Computed values

Crystal, Space group, System, Functional, Remark, Result, expt.
GaBAsSb, Pmm2, -, DFT-r2SCAN, -, electronic density of states near the Fermi level (within about 0.2 eV) 0.028 states/eV per atom, -
orthorhombic ordered Rb0.5K0.5AuSe0.5S0.5, "Amm2, No. 38", +1% biaxial strain in the (001) plane, SCAN+rVV10, -, volume per atom 30 Å³/atom, -
Mo2SSe2Te, R3m, -1.2% biaxial strain in the (0001) plane, MACE-MPA-0+D3(BJ) (machine-learned potential), -, strain energy 3.426 meV per atom; mean in-plane normal stress in the tension-positive convention -2.311 GPa, -
VNb, P4/nmm, -, revTPSS, -, electronic density of states near the Fermi level (within about 0.2 eV) 1.512 states/eV per atom; avg. Fermi velocity vF 3.920 10⁵ m/s, -
NaAg4Br5, I4/mmm, "+1.6% biaxial strain in the (001) plane, other dimensions held", DFT-PBEsol, without LO-TO splitting, top zone-centre optical mode 162 cm⁻¹, -
Bi2O2Se, I4/mmm, +1.5% biaxial strain in the (110) plane, PBEsol+D3, -, volume per atom 19 Å³/atom, unstrained Bi2O2Se (I4/mmm): volume 18.49 Å³/atom (diffraction)
rhombohedral intermetallic La2Rh, "R-3m, No. 166", -, DFT-PBEsol, doubtful: it relaxed to a cell whose proportions differ from the given one's by over 8%, bulk modulus 28 GPa, -
Li5NCl2, Immm, on the lattice of Li5NBr2, DFT-r2SCAN, -, calculated band gap Eg 2.6 eV, -